Calculated properties

1. RbCu3Te2 (space group C2/m): r2SCAN+rVV10 computed band gap 0.6 eV
2. perovskite lanthanum scandate: DD-r2SCANH with spin-orbit coupling computed band gap 6.6 eV [measured: band gap 6.0 eV (onset of optical conductivity)]
3. TaW5 (space group Cmmm): DFT-r2SCAN computed band gap 0.0 eV
4. Hf3ZnN (space group Cmcm): r2SCAN+rVV10 computed band gap 0.0 eV
5. TbGa3(BO3)4 (space group R32): DFT-HSE06 (remark: 4f levels left out) computed band gap 6.7 eV
6. WMo (space group Fd-3m): MS2 computed band gap 0.0 eV
7. barium bismuthate (space group R3): DFT-r2SCAN computed band gap 2.0 eV
8. kyawthuite (bismuth antimonate): DFT-HSE06 computed band gap 4.3 eV